Simulation summary

With HSE06 hybrid DFT, we obtain for cubic titanium tetrabromide an average volume per atom of 47.4 Å3/atom. As measured, it has a volume of 35.67 Å³/atom (diffraction). Calculations on FeGe2 (space group I4/mcm) with rev-vdW-DF2 (remark: in its own antiferromagnetic order) yield a magnetic moment per atom of 0.00 μ_B/atom. Calculations on orthorhombic CsO₆ScSe₂ (space group Pnma) with optB88-vdW yield a computed smallest direct band-gap energy Eg,dir of 4.21 eV. Experiment gives it an optical gap of 5.2 eV (298 K, UV-vis diffuse reflectance). Calculations on vysotskite (PdS) (space group P42/m) with PBE0 yield a computed smallest direct band-gap energy Eg,dir of 1.77 eV. When PdS (P42/m) is measured, the band gap is 1.6 eV (approximate, n-type). With vdW-DF3-opt2, we obtain for Yb2Ti2O7 (space group Fd-3m) an isotropic shear modulus of 97.4 GPa, an isotropic modulus of elasticity E of 248 GPa, an isotropic Poisson's ratio of 0.275, a single-crystal elastic constant C11 of 324 GPa, a single-crystal elastic constant C12 of 114 GPa and a single-crystal elastic constant C13 of 114 GPa. Calculations on sodium chloride (NaCl) (r²SCAN-relaxed geometry) with B3LYP yield a computed band gap Eg of 6.87 eV. In the lab, NaCl (Fm-3m) shows a band gap of 8.6 eV (298 K). With optB88-vdW, we obtain for C14 Mn₂Nb a unit-cell parameter a of 4.799 Å and a c of 7.906 Å. Experiment gives it a = 4.872, c = 7.975 Å (C14). Calculations on cubic cadmium fluoride with r2SCAN+D4 yield a top Γ-point phonon frequency ν_max with the long-range dipole-dipole (LO-TO) correction of 391 1/cm and a Γ-point LO phonon wavenumber of 391 1/cm. As measured, it has a zone-centre LO phonon of 384 cm⁻¹ (fluorite, single crystal, 295 K). Calculations on orthorhombic terbium manganite (TbMnO₃) (space group Pnma) with HSEsol (remark: the highest polar mode's) yield a TO phonon frequency at Γ of 617 1/cm. Calculations on half-Heusler titanium nickel tin (space group F-43m) with HSEsol yield a computed smallest direct band-gap energy Eg,dir of 1.61 eV. With MS2, we obtain for orthorhombic CdCs₂Ge₃Se₈ (space group P2₁2₁2₁) a formation energy per atom of -0.69 eV/atom. With r2SCAN0, we obtain for hexagonal B₂Co₃Y (space group P6/mmm) an average volume per atom of 11.5 Å3/atom. Experimentally, it has a volume of 11.01 Å³/atom (diffraction).